[PET-OMAD-S+D3(BJ) (machine-learned potential)] Ag2AlGaS4 [I-4], 1 + 1 superlattice: elastic Debye temperature θ_D = 218.8 K
[PBEsol+DMFT] trigonal SnNiSb2 [#156]: long-time d-shell moment in the paramagnet (maximum over sites) = 0.115 Bohr magnetons, max. instantaneous d moment = 0.998 Bohr magnetons, ratio of the quasiparticle effective mass to the band mass = 1.289
[SevenNet-l3i5 (machine-learned potential)] IrRuO4 [P21/c], 1 + 1 superlattice: G_Hill = 101.3 GPa, VRH-averaged elastic modulus E = 271.1 GPa, highest Γ-point phonon frequency of the simulation cell = 619.8 cm^-1, Poisson's ratio (Voigt–Reuss–Hill average) = 0.338, longitudinal sound speed in the polycrystalline material = 6.434 km s⁻¹, aggregate shear-wave velocity V_S = 3.184 km s⁻¹
[hybrid DFT (HSE06)] rhombohedral Sn2Sr3Ba3O2 [#166], 1 + 1 superlattice: calculated band-gap energy = 0.00 eV
[vdW-DF2] orthorhombic Co2TiHfB6 [#38], 1 + 1 superlattice: DOS near E_F (about ±0.4 eV) = 0.316 states/eV per atom
[DFT (PBEsol)] monoclinic SnPbTeSe [#7], 2 + 2 superlattice: cell volume per atom = 30.4 Å^3/atom
[hybrid DFT (HSE06)] cubic AgYLi2 [#216]: E_form = -0.04 eV/atom
[AM05] triclinic SrBaO4 [#2], 2 + 2 superlattice: conduction-band effective mass = 0.83 m_0
[MS2] TiAg [Pmma] (remark: doubtful: it includes the strain energy of another functional's geometry): E_form = 0.02 eV/atom; vs experimental value: TiAg (P4/nmm): formation enthalpy = -3.199 kJ/mol, or -0.01658 eV/atom (powder, direct synthesis calorimetry)
[DFT (PBEsol)] tetragonal Co4Nb3Ta [#107]: DOS near E_F (about ±0.4 eV) = 1.163 states/eV per atom
[DFT (r2SCAN)] hexagonal Co3ScB2 [#191]: cell volume per atom = 10.0 Å^3/atom; vs experimental value: volume = 10.23 Å³/atom (diffraction)
[hybrid DFT (HSE06)] CuPt-ordered AlGaAs2 [R3m]: density ρ = 4.474 g/cm^3, mean nearest-neighbour (NN) spacing = 2.457 angstrom, lattice parameter a = 4.015 angstrom, cell length c = 19.66 angstrom, average distance d_avg from Al to the 4 nearest atoms = 2.456 angstrom
[HSE12] PbAt2, two-dimensional structure, two layers, turned 180°, At over At: calculated E_g^dir = 2.955 eV
[SOGGA11] orthorhombic Co2Pt4WMo [#38], 1 + 1 superlattice (remark: doubtful: it includes the strain energy of another functional's geometry): E_form = -0.24 eV/atom
[DFT (r2SCAN)] orthorhombic AlPd [#62]: DOS near E_F (about ±0.4 eV) = 0.249 states/eV per atom
[DFT (r2SCAN)] Ti2TaNbC3 [P21/m], 2 + 2 superlattice: DOS near E_F (about ±0.4 eV) = 0.363 states/eV per atom